Benchmark for C4H2KN5O6 (P21/c)

### Volume
| source | value | notes |
|---|---|---|
| r2SCAN+rVV10 | 11.16 Å³/atom | calculated |
| measured | 11.54 Å³/atom | 110 K, diffraction |